At the r2SCAN+rVV10 level, Cs2RbCaCl5 in I4/mcm, no. 140 shows a net magnetic moment μ of 0.0 μB per atom.

According to DFT-r2SCAN, Sr4SiI4 in C2/m, no. 12 has an atomic volume of 42 Å^3/atom.

According to DFT-r2SCAN, SrAgSi in P-6m2, no. 187 has an atomic volume of 25 Å^3/atom.

According to r2SCAN+rVV10, Zr6SiI12 in R-3, no. 148 has a theoretical density of 5.52 g/cc, a decomposition energy (negative if stable) of 65 meV/atom and a cohesive energy of 4.11 eV/atom.

According to r2SCAN+U, BeCoSiO4 in I-4, no. 82 has a theoretical density of 3.64 g/cc.

According to DFT-HSE06, KTlTeCl6 in P312, no. 149 has a theoretical direct gap E_g^dir of 3.34 eV.

At the r2SCANh level, ZnIn2Se4 in I-4 shows an atomic volume of 27 Å^3/atom. Experiment gives it a volume of 26.60 Å³/atom (diffraction).

According to DFT-r2SCAN, LiMgAlAs2 in P-4m2, no. 115 has a net magnetic moment μ of 0.0 μB per atom.